Calculated properties

## Sn3NaK3Se8 [P4/nbm]
optB86b-vdW results
cell parameter a: 8.101 angstrom
unit-cell parameter c: 13.762 angstrom

## Cu2Mg [Fd-3m]
BEEF-vdW results
atomic volume: 15.0 Å³ per atom
experimental value: volume 14.42 Å³/atom (diffraction)

## tetragonal Na3PS4 [P-42_1c]
r2SCAN+D3 results
cell parameter a: 6.843 angstrom
unit-cell parameter c: 7.020 angstrom
experimental value: a = 6.954, c = 7.088 Å (298 K, powder XRD)

## AlTa4C3 MAX phase
AM05 results
second-order elastic constant C33: 439 GPa
second-order elastic constant C44: 155 GPa
second-order elastic constant C66: 171 GPa

## B2 RhHo
revPBE+D3 results
enthalpy of formation: -0.87 eV per atom
experimental value: formation enthalpy -174 kJ/mol (298 K, high temperature calorimetry)

## VAgCs2S4 [Fddd]
vdW-DF2 results
enthalpy of formation: -1.16 eV per atom

## post-perovskite PtCaO3
LAK results
second-order elastic constant C33: 323 GPa
second-order elastic constant C44: 71.9 GPa
second-order elastic constant C66: 87.6 GPa

## monoclinic KClO3 [P2_1/m], using the r²SCAN-relaxed structure
AFQMC results
E_coh: 2.83 eV per atom